First-principles data

| Crystal | Symmetry | Case | Functional | Remark | Result | expt. |
|---|---|---|---|---|---|---|
| LiMgMoN3 | Cc | - | DFT (r2SCAN) | - | average volume per atom 12.6 Å³ per atom | - |
| Cs₃SmSb₂ | Ibam | - | r2SCAN+rVV10 | - | formation energy from the elements -0.82 eV atom⁻¹ | - |
| ScSi2O6 | P-1 | - | DFT (r2SCAN) | the magnetic order is undecided | highest magnetic moment on any atom 0.57 μB; spontaneous magnetization 0.05 T; lowest energy among non-FM spin configurations, referenced to FM 0.0 meV per magnetic atom | - |
| Fe₅Co₆Si₄ | P4̄m2 | - | DFT (r2SCAN) | - | average volume per atom 11.3 Å³ per atom | - |
| Na₁₉Sm₁₃Bi₈O₄₀ | P1 | - | hybrid DFT (HSE06) | 4f levels left out | theoretical Eg 1.55 eV | - |
| Cr₂CoGa | P3̄m1 | - | DFT (r2SCAN) | - | formation energy from the elements -0.10 eV atom⁻¹ | - |
| CaLa₃Fe₂Ti₂P₂N₆ | P4mm | double counting: fixed, bands: pbesol, kelvin: 600 | PBEsol+DMFT at 600 K with a fixed double counting | - | magnetic-ion contribution to the states at the poorer edge of the DMFT gap (0 if there is no gap or a wide band sets it) 0.00 % | - |
| NiPdCl4 | P2/m | (111) surface | r2SCAN+U | - | surface energy σ 0.22 J/m^2 | - |
| orthorhombic zinc silicon nitride | Pna2₁ | (110) surface | DFT (r2SCAN) | - | surface energy σ 2.08 J/m^2 | - |
| Mg₂ZrO₃ | P6₃/mmc | - | DFT (r2SCAN) | - | theoretical Eg 1.21 eV | - |
| NaInSe₂ | R3̄m | - | DFT (r2SCAN) | - | high-frequency dielectric constant ε∞ (r2SCAN) 6.48 | - |
| LaYMgO4 | P21/c | - | r2SCAN+rVV10 | - | formation energy from the elements -3.54 eV atom⁻¹ | - |
| Ge₂Sb | R3̄m | - | DFT (r2SCAN) | - | mass density 5.25 g/cm^3; decomposition energy ΔEd (compound minus competing phases) 56 meV per atom; E_coh 3.38 eV atom⁻¹ | - |
| Mn₂Co₂Al₄B | P4/mmm | - | DFT (r2SCAN) | - | mass density 5.25 g/cm^3; decomposition energy ΔEd (compound minus competing phases) 162 meV per atom; E_coh 4.33 eV atom⁻¹; total density of states (TDOS) at EF 0.49 per eV per atom | - |
| V₄ZnSi₃ | I4/mcm | - | DFT (r2SCAN) | the magnetic order is undecided | magnetic moment 0.04 μB/atom | - |
| MnHfN₂ | P3m1 | - | DFT (r2SCAN) | - | highest magnetic moment on any atom 3.62 μB; spontaneous magnetization 0.00 T; lowest energy among non-FM spin configurations, referenced to FM -333 meV per magnetic atom | - |
| Sr₃Tc₄O₁₂ | Im3̄m | - | DFT (r2SCAN) | - | compression modulus 191 GPa | - |
| Fe₃GaSn₂ | P6/mmm | - | DFT (r2SCAN) | - | compression modulus 107 GPa | - |
| Sc₄Co₂Pd₅Sn₄ | P4̄2m | - | DFT (r2SCAN) | - | mass density 8.11 g/cm^3; decomposition energy ΔEd (compound minus competing phases) 20 meV per atom; E_coh 4.68 eV atom⁻¹; total density of states (TDOS) at EF 0.34 per eV per atom | - |
| Mg3SiO4F2 | Pnma | - | DFT (r2SCAN) | - | average volume per atom 10.5 Å³ per atom | volume 10.38 Å³/atom (296 K, diffraction) |
| LiFeSe₂ | P3m1 | (011̄1) surface | DFT (r2SCAN) | may be polar | surface energy σ 0.30 J/m^2 | - |
| MnFeSnSe₃ | Cmcm | - | r2SCAN+rVV10 | - | magnetic moment 0.17 μB/atom | - |
| Nb₄Ge₃ | I4/mcm | - | DFT (r2SCAN) | - | magnetic moment 0.00 μB/atom | - |
| AgAu6Zn2Al | P4/mmm | - | r2SCAN+rVV10 | - | average volume per atom 16.2 Å³ per atom | - |